crystal; symmetry; method; V/N [A^3/atom]; experimental value
Cl₆Cs₂CuPb; I4/mmm, no. 139; r2SCAN+rVV10; 28.2; -
U2As3; P4/nmm; PBE; 22.5; -
LaPtSb; F4̄3m, no. 216; r2SCAN; 26.7; -
CuF₆NaNi; R3, no. 146; r2SCAN+U; 11.9; -
LiGaO2; I-42d; r2SCANh; 10.6; LiGaO2 (Pna21): volume = 10.75 Å³/atom (diffraction)
BrClPd; P1̄, no. 2; r2SCAN; 27.3; -
CsLaO₄Ti; P2₁/m, no. 11; HSE06; 22.1; -
BaO₆SnW; P312, no. 149; PBE0; 15.7; -
BaSnAs2; I-42d; PBE; 32.5; -
CoLiNiSn; F4̄3m, no. 216; r2SCAN; 13.3; -
Mn₈NiW; P4/m, no. 83; r2SCAN; 14.2; -
Tl3TaS4; R32; r2SCAN; 34.0; Tl3TaS4 (I-43m): volume = 28.20 Å³/atom (diffraction)